First-principles data

With r2SCAN0, we obtain for zinc-blende GaAs in F-43m (+0.8% uniaxial strain along [110]) a calculated min. direct gap of 1.835 eV. Experimentally, unstrained GaAs (cubic, F-43m) has a band gap of 1.4 eV (298 K).
With PET-OMat-S+D3(BJ) (machine-learned potential), we obtain for CuInF4 in C2/m a mean atomic volume of 14.4 Å³ per atom.
With r2SCAN+D3(BJ), we obtain for GaInS<sub>2</sub> in R3m, no. 160 a calculated min. direct gap of 1.481 eV.
Calculations on AgInTe2 in P-4m2 (at 1.5 GPa) with PBE+D3(BJ) yield a calculated VBM–CBM gap of 0.00 eV. When AgInTe2 (I-42d) at ambient pressure is measured, the band gap is 0.96 eV.